Calculated properties

- L12 Pt3Y (space group Pm-3m): BLYP a-axis lattice constant 4.207 Å [lab value: a = 4.075 Å (ordered Cu3Au type)]
- fcc Cs: AM05 a-axis lattice constant 7.785 Å
- orthorhombic PdI2O6 (space group Pbca): vdW-DF2 a-axis lattice constant 5.987 Å, cell parameter along the b axis 6.341 Å, cell parameter along the c axis 15.561 Å [lab value: a = 5.839, b = 6.037, c = 15.071 Å (293 K, diffraction, on the paper's own axes)]
- Heusler AlVMn2 (space group Fm-3m): HSEsol a-axis lattice constant 6.149 Å [lab value: a = 5.874 Å (L21, 298 K)]
- B2 RhSc: SCAN a-axis lattice constant 3.198 Å [lab value: a = 3.204 Å (CsCl type)]
- monoclinic NbInO4: RPBE a-axis lattice constant 4.932 Å, cell parameter along the b axis 5.937 Å, cell parameter along the c axis 5.236 Å, unit-cell angle β 91.10 degrees [lab value: a = 4.836, b = 5.771, c = 5.144 Å (powder X-ray diffraction, on the paper's own axes)]
- Eu3Fe5O12 (space group Ia-3d): r2SCAN0 a-axis lattice constant 12.445 Å [lab value: a = 12.498 Å (garnet)]
- B2 AlPd: r2SCAN0 a-axis lattice constant 3.036 Å [lab value: a = 3.049 Å (CsCl type, phase stable above 1128 K)]
- PrPt2 (space group Fd-3m): r2SCAN a-axis lattice constant 7.790 Å [lab value: a = 7.711 Å (MgCu2 type)]
- wulfenite (MoPbO4): PBEsol a-axis lattice constant 5.431 Å, cell parameter along the c axis 11.992 Å [lab value: a = 5.432 Å (tetragonal)]
- triclinic K2B4O7 (space group P-1): vdW-DF3-opt2 a-axis lattice constant 6.485 Å, cell parameter along the b axis 9.539 Å, cell parameter along the c axis 10.393 Å, lattice angle α 89.45 degrees, unit-cell angle β 77.20 degrees, angle between the a and b axes 78.69 degrees
- rock-salt SrS: PBE a-axis lattice constant 6.061 Å [lab value: a = 6.02 Å (cubic)]
- TbB2 (space group P6/mmm): r2SCAN a-axis lattice constant 3.302 Å, cell parameter along the c axis 3.904 Å [lab value: a = 3.28, c = 3.86 Å (hexagonal)]
- pyrite-type MnSe2: PBE+U a-axis lattice constant 6.533 Å [lab value: a = 6.42 Å (pyrite)]
- tetragonal Mn15Si26 (space group I-42d): vdW-DF3-opt2 a-axis lattice constant 5.472 Å, cell parameter along the c axis 64.905 Å [lab value: a = 5.525 Å (298 K)]
- CdCl2-type NiI2: LDA a-axis lattice constant 3.804 Å, cell parameter along the c axis 18.033 Å [lab value: a = 3.9 Å (rhombohedral layered, hexagonal setting, XRD)]